Computed values

Formula, Space group, Case, Theory, Remark, Result, experiment
Ca1 Mg1 Se2, R3m, -, DFT-HSE06, -, conduction-band effective mass 0.70 m₀, -
Cd1 Na2 O1 Te1, P4/mmm, -, vdW-DF2, -, heat of formation -1.14 eV atom⁻¹, -
Br1 I7 O2 Te2, P1, -, rVV10, without LO-TO splitting, highest-frequency Γ mode without LO–TO splitting 761 cm^-1, -
O2 Si1, I-42d, -, SCAN+rVV10, -, E − E(C2221) -1.42 meV per atom, -
Ca1 I1 In1 O2, C2/m, -, DFT-PBEsol, -, B0 56 GPa, -
Cd1 Cu2 Mg1, Fm-3m, -, MACE-MPA-0 (machine-learned potential), -, modulus of rigidity (Hill average) 28.47 GPa; VRH Young's modulus 76.05 GPa; Poisson's ratio (Voigt–Reuss–Hill average) 0.336, -
SnHfSi2O8, P2/m, on the lattice of SnGeSi2O8, DFT-PBEsol, -, computed Eg^dir 2.174 eV, -
Co1 Mo1 Pt2, Cmcm, -, HISS, doubtful, enthalpy of mixing ΔH_mix from the P63/mmc end members MoCo3 and MoPt3 -267.1 meV per atom, -
c-Hf3N4, -, -, DFT-PBEsol, -, V/N 10.5 A^3/atom, volume = 10.75 Å³/atom (diffraction)
Ge2 Si5 Sn1, I-42m, -, AM05, -, lowest zone-center optical phonon frequency (negative if imaginary) 87.09 cm^-1, -
Ba1 Cd1 Li2 Sb2, C2/m, -, DFT-HSE06, -, V/N 26.0 A^3/atom, -
orthorhombic Bi2SiO5, Cmc2_1, [100] axis strained uniaxially by -3%, r2SCAN+D3(BJ)-ATM+SOC, -, strain energy 3.688 meV per atom; σ_uniaxial (tensile > 0) -2.784 GPa, -
HfSnS2Se2, Imm2, -, DFT-r2SCAN, -, hole effective mass (harmonic mean over directions) 0.321 m₀, -
CaAl2Si2-type BaCd2As2, -, P = 1 GPa, DFT (LDA), -, V/N 25.5 A^3/atom, -
Co7 Ti1, Fm-3m, -, DFT-PBEsol, -, elastic tensor component C44 152.8 GPa; maximum atom-resolved spin moment 1.462 μ_B; Poisson's ratio (Voigt–Reuss–Hill average) 0.295; polycrystalline P-wave velocity 6.345 km s⁻¹; polycrystalline transverse sound velocity 3.420 km s⁻¹; Debye temperature (elastic) 514.7 K, -
Mo6 Nb1 Ti1, Amm2, -, DFT-HSE06, -, electronic density of states near the Fermi level (within about 0.2 eV) 0.435 states/eV per atom, -
Au2 Si1 Te4 Zn1, I-42m, -, r2SCAN+D3(BJ), doubtful: it includes the strain energy of another functional's geometry, heat of formation -0.11 eV atom⁻¹, -
Ba1 Ge1 O1, R-3m, -, HSE12s, -, computed energy band gap 0.00 eV, -
Br2 Cl1 I1 Li4, I-4, -, TASK, doubtful, hole effective mass (harmonic mean over directions) 2.143 m₀, -
P2 Sc1 V2 Zr1, I4mm, -, r2SCAN+SOC, -, electronic density of states near the Fermi level (within about 0.2 eV) 0.387 states/eV per atom, -
WC-type NbN, P-6m2, [11-20] axis strained uniaxially by -2%, DFT-HSE06, without LO-TO splitting, highest-frequency Γ mode without LO–TO splitting 571 cm^-1, -
Al4 In1 La2 Zn3, Amm2, -, DFT-r2SCAN, -, Debye temperature (elastic) 328.1 K, -
Ag1 I3 Na2, Immm, -, DFT-r2SCAN, -, conduction-band effective mass 0.28 m₀, -
NaAgCdGeO4, I-4, -, DFT-r2SCAN, -, heat of formation -1.39 eV atom⁻¹, -